Experimentally, CoFe (Pm-3m) has a = 2.86 Å (wairauite) and a density of 8.23 g/cm³ (wairauite, calculated from X-ray cell). PBEsol gives CsCl-type CoFe an a of 2.810 Å, a density ρ of 8.590 g/cm³, a mean nearest-neighbor separation of 2.433 Å, a distance from cobalt to the closest atom in its first coordination shell of 2.433 Å and a distance from Co to its farthest first-shell neighbor of 2.433 Å.
Experiment gives unstrained LuSi2 (P6/mmm) a = 3.74, c = 4.04 Å (diffraction). Experiment gives unstrained LuSi2 (phase not stated) a density of 7.81 g/cm³ (X-ray density). PBE predicts that hexagonal lutetium disilicide (+0.5% biaxial strain in the (0001) plane) has an a of 4.117 Å, a unit-cell edge length c of 3.767 Å, a density ρ of 6.941 g/cm³, a mean nearest-neighbor separation of 2.596 Å, a distance from lutetium to the closest atom in its first coordination shell of 3.033 Å and a distance from Lu to its farthest first-shell neighbor of 3.033 Å.
PBE predicts that CuAu-I ordered InGaAs2 (P-4m2) (-1.5% biaxial strain in the (001) plane) has an a of 4.156 Å, a unit-cell edge length c of 6.072 Å, a density ρ of 5.295 g/cm³, a mean nearest-neighbor separation of 2.543 Å, a distance from indium to the closest atom in its first coordination shell of 2.639 Å and a distance from In to its farthest first-shell neighbor of 2.639 Å.
Experimentally, InTe (I4/mcm) has a = 8.437, c = 7.139 Å (TlSe type, tetragonal) and a density of 6.29 g/cm³ (tetragonal). r2SCAN predicts that tetragonal InTe (I4/mcm) has an a of 8.601 Å, a unit-cell edge length c of 7.211 Å, a density ρ of 6.037 g/cm³ and a mean nearest-neighbor separation of 3.025 Å.
PBEsol gives Sr2Hg4CdIn (R-3m) an a of 5.221 Å, a unit-cell edge length c of 25.73 Å, a density ρ of 9.880 g/cm³, a mean nearest-neighbor separation of 3.181 Å, a distance from indium to the closest atom in its first coordination shell of 3.212 Å and a distance from In to its farthest first-shell neighbor of 3.692 Å.
PBEsol predicts that Al6Sb5As (Pm) (-3% uniaxial strain along [100]) has an a of 7.230 Å, a length of lattice vector b of 4.357 Å, a unit-cell edge length c of 10.59 Å, a density ρ of 4.210 g/cm³, a mean nearest-neighbor separation of 2.585 Å and a distance from aluminum to the closest atom in its first coordination shell of 2.482 Å.
rVV10 gives FeTaSe4 (P-6m2) (spins alternating (0001) planes) an a of 3.447 Å, a unit-cell edge length c of 12.45 Å, a density ρ of 7.163 g/cm³ and a mean nearest-neighbor separation of 2.541 Å.
PBEsol predicts that In3GaP3As (Amm2) has an a of 4.117 Å, a length of lattice vector b of 8.218 Å, a unit-cell edge length c of 11.66 Å, a density ρ of 4.902 g/cm³ and a mean nearest-neighbor separation of 2.462 Å.
Measurements on unstrained PtSn (niggliite, P63/mmc) find a = 4.1, c = 5.432 Å. Measurements on unstrained PtSn (niggliite, nickeline group, P63/mmc) find a density of 13.18 g/cm³. r2SCAN gives NiAs-type PtSn (P63/mmc) (-1.5% uniaxial strain along [0001]) an a of 4.159 Å, a unit-cell edge length c of 5.399 Å, a density ρ of 12.89 g/cm³, a mean nearest-neighbor separation of 2.727 Å, a distance from tin to the closest atom in its first coordination shell of 2.755 Å and a distance from Sn to its farthest first-shell neighbor of 2.755 Å.
r2SCAN gives Ag3Au2InSn2 (Pm) (-2.4% uniaxial strain along [001]) an a of 5.671 Å, a length of lattice vector b of 4.244 Å, a unit-cell edge length c of 6.947 Å, a density ρ of 10.76 g/cm³, a mean nearest-neighbor separation of 2.828 Å and a distance from silver to the closest atom in its first coordination shell of 2.821 Å.
PBE gives LiMg6GaO8 (P4/mmm) (-2% uniaxial strain along [110]) an a of 4.192 Å, a unit-cell edge length c of 8.547 Å, a density ρ of 3.876 g/cm³, a mean nearest-neighbor separation of 2.042 Å, a distance from oxygen to the closest atom in its first coordination shell of 1.936 Å and a distance from O to its farthest first-shell neighbor of 2.337 Å.
PBE gives Y3AlO6 (Cm) an a of 13.82 Å, a length of lattice vector b of 3.486 Å, a unit-cell edge length c of 5.982 Å, a density ρ of 4.827 g/cm³, a mean nearest-neighbor separation of 2.063 Å and an angle between the a and c axes of the conventional cell of 111.6 degrees.
PBEsol predicts that KTiHf2O6 (Amm2) has an a of 8.120 Å, a length of lattice vector b of 5.610 Å, a unit-cell edge length c of 5.930 Å, a density ρ of 6.639 g/cm³ and a mean nearest-neighbor separation of 2.055 Å.
r2SCAN gives CSi7 (Amm2) (+1.2% biaxial strain in the (100) plane) an a of 3.624 Å, a length of lattice vector b of 7.445 Å, a unit-cell edge length c of 10.52 Å, a density ρ of 2.442 g/cm³, a mean nearest-neighbor separation of 2.157 Å and a distance from carbon to the closest atom in its first coordination shell of 2.016 Å.
PBEsol gives V2Al5 (P4/mbm) (+1% biaxial strain in the (001) plane) an a of 9.041 Å, a unit-cell edge length c of 2.684 Å, a density ρ of 3.583 g/cm³, a mean nearest-neighbor separation of 2.672 Å, a distance from aluminum to the closest atom in its first coordination shell of 2.656 Å and a distance from Al to its farthest first-shell neighbor of 2.947 Å.
As measured, SnO (Cmc21) has a = 5, b = 5.72, c = 11.12 Å (diffraction, on the paper's own axes). As measured, SnO (tetragonal, P4/nmm) at ambient pressure has a density of 6.45 g/cm³ (298 K). rev-vdW-DF2 predicts that SnO (Cmc21) (at 4 GPa) has an a of 4.619 Å, a length of lattice vector b of 4.832 Å, a unit-cell edge length c of 11.49 Å, a density ρ of 6.978 g/cm³, a mean nearest-neighbor separation of 2.151 Å and a distance from oxygen to the closest atom in its first coordination shell of 2.151 Å.
r2SCAN gives TiRuNi2Si8 (P2/m) (at 4 GPa) an a of 6.198 Å, a length of lattice vector b of 3.739 Å, a unit-cell edge length c of 7.447 Å, a density ρ of 4.894 g/cm³, a mean nearest-neighbor separation of 2.322 Å and a distance from ruthenium to the closest atom in its first coordination shell of 2.461 Å.
PBEsol gives Li2HfMoO6 (R3) (+1.6% biaxial strain in the (0001) plane) an a of 5.298 Å, a unit-cell edge length c of 14.05 Å, a density ρ of 5.606 g/cm³, a mean nearest-neighbor separation of 1.946 Å, a distance from oxygen to the closest atom in its first coordination shell of 1.830 Å and a distance from O to its farthest first-shell neighbor of 2.112 Å.
When SrGdCuSe3 (Pnma) is measured, a = 10.681, b = 4.108, c = 13.492 Å (on the paper's own axes). PBE+U gives SrGdCuSe3 (Pnma) an a of 10.83 Å, a length of lattice vector b of 4.128 Å and a unit-cell edge length c of 13.64 Å.
PBE predicts that Mg3ZnTe4 (P-43m) (-2% biaxial strain in the (111) plane) has an a of 6.376 Å, a density ρ of 4.159 g/cm³, a mean nearest-neighbor separation of 2.719 Å, a distance from magnesium to the closest atom in its first coordination shell of 2.782 Å, a distance from Mg to its farthest first-shell neighbor of 2.805 Å and a strain component in the direction normal to (111) of 1.517 %.
LDA gives Pb2ZnSeTe2 (P3m1) (at 3 GPa) an a of 4.160 Å, a unit-cell edge length c of 10.37 Å, a density ρ of 8.693 g/cm³ and a mean nearest-neighbor separation of 2.896 Å.
PBEsol predicts that Ti3Ta5C4 (P3m1) (-1% uniaxial strain along [0001]) has an a of 3.051 Å, a unit-cell edge length c of 19.40 Å, a density ρ of 11.64 g/cm³, a mean nearest-neighbor separation of 2.273 Å, a distance from tantalum to the closest atom in its first coordination shell of 2.136 Å and a distance from Ta to its farthest first-shell neighbor of 3.051 Å.
PBE predicts that InGaNAs (R3m) has an a of 3.812 Å, a unit-cell edge length c of 18.77 Å, a density ρ of 5.767 g/cm³, a mean nearest-neighbor separation of 2.158 Å, a distance from arsenic to the closest atom in its first coordination shell of 2.413 Å and a distance from As to its farthest first-shell neighbor of 2.669 Å.
PBEsol gives ZrTiSi2 (Pmc21) an a of 3.698 Å, a length of lattice vector b of 5.136 Å, a unit-cell edge length c of 6.737 Å, a density ρ of 5.067 g/cm³ and a mean nearest-neighbor separation of 2.527 Å.
PBE predicts that ScSi2TaO8 (I-4m2) (+2% uniaxial strain along [001]) has an a of 6.515 Å, a unit-cell edge length c of 6.091 Å, a density ρ of 5.268 g/cm³, a mean nearest-neighbor separation of 1.724 Å, a distance from silicon to the closest atom in its first coordination shell of 1.653 Å and a distance from Si to its farthest first-shell neighbor of 1.654 Å.
PBE gives Hf5Zr2N7 (C2/m) an a of 14.04 Å, a length of lattice vector b of 3.212 Å, a unit-cell edge length c of 7.902 Å, a density ρ of 11.79 g/cm³, a mean nearest-neighbor separation of 2.256 Å and an angle between the a and c axes of the conventional cell of 112.0 degrees.
PBE+U predicts that NiZnVO4 (Cmcm) has an a of 5.755 Å, a length of lattice vector b of 8.756 Å and a unit-cell edge length c of 6.512 Å.
In the lab, Pd (fcc, Fm-3m) shows a density of 12.01 g/cm³. PBE gives hcp Pd (P63/mmc) an a of 2.765 Å, a unit-cell edge length c of 4.642 Å, a density ρ of 11.50 g/cm³, a mean nearest-neighbor separation of 2.765 Å and a minimum nearest-neighbour distance for Pd of 2.765 Å.
PBE+D3(BJ) predicts that Ti3S4Te2 (P-3m1) has an a of 3.442 Å, a unit-cell edge length c of 17.64 Å, a density ρ of 4.835 g/cm³ and a mean nearest-neighbor separation of 2.528 Å.
r2SCAN+D3(BJ) gives TiMoS4 (P-6m2) (-1.5% biaxial strain in the (0001) plane) an a of 3.195 Å, a unit-cell edge length c of 12.21 Å, a density ρ of 4.187 g/cm³, a mean nearest-neighbor separation of 2.400 Å, a distance from titanium to the closest atom in its first coordination shell of 2.395 Å and a distance from Ti to its farthest first-shell neighbor of 2.395 Å.
PBE predicts that Ag2Zn (I4/mmm) has an a of 2.915 Å, a unit-cell edge length c of 11.79 Å, a density ρ of 9.318 g/cm³ and a mean nearest-neighbor separation of 2.790 Å.
In the lab, CoSO4 (Cmcm) shows a = 5.198 Å (298 K, powder X-ray diffraction, on the paper's own axes). In the lab, CoSO4 (α, Cmcm) at ambient pressure shows a density of 3.86 g/cm³ (298 K, crystallographic). PBE gives α-cobaltous sulfate (at 3 GPa) an a of 5.223 Å, a length of lattice vector b of 7.865 Å, a unit-cell edge length c of 6.513 Å, a density ρ of 3.848 g/cm³, a mean nearest-neighbor separation of 1.576 Å and a distance from oxygen to the closest atom in its first coordination shell of 1.477 Å.